DFT results

formula & space group & case & functional & mean atomic volume [Å^3/atom] & lab value \\
\hline
MnB2 & P6/mmm & +2.25% isotropic strain within the (0001) plane & PET-OMat-S (machine-learned potential) & 8 & unstrained MnB2 (P6/mmm): volume 7.93 Å³/atom (diffraction) \\
TiZrBa2O6 & Fm-3m & -0.8% isotropic strain within the (110) plane & GGA-PBEsol & 13 & - \\
In4AlP3Sb2 & Cm & - & PET-OMat-S+D3(BJ) (machine-learned potential) & 28 & - \\
alpha-PbO2-type MgH2 & - & relaxed from the Pbcn phase & PET-OMat-S (machine-learned potential) & 10 & MgH2 (P42/mnm): volume 10.27 Å³/atom (diffraction) \\
WZn6O8 & Fm-3m & at 4 GPa & r2SCAN+rVV10 & 10 & - \\
AlScMgO4 & R3m & uniaxially strained by +1.6% along [11-20] & SevenNet-l3i5 (machine-learned potential) & 11 & - \\
NbHf2TaGe4 & Pmmm & - & PBE+D3(BJ) & 17 & - \\
ordered Sn0.25Si0.25Ge0.5 & R3m & +2% isotropic strain within the (0001) plane & SevenNet-l3i5 (machine-learned potential) & 26 & - \\
Al2ScLaO6 & I-42m & - & GGA-PBE & 10 & - \\
CsKAgSbCl6 & F-43m & - & r2SCAN+rVV10 & 29 & - \\
MgCd & Pm-3m & - & r²SCAN & 21 & MgCd (Pmma): volume 21.31 Å³/atom (diffraction) \\
SnPbSeTe & P4/mmm & - & GGA-PBEsol & 30 & - \\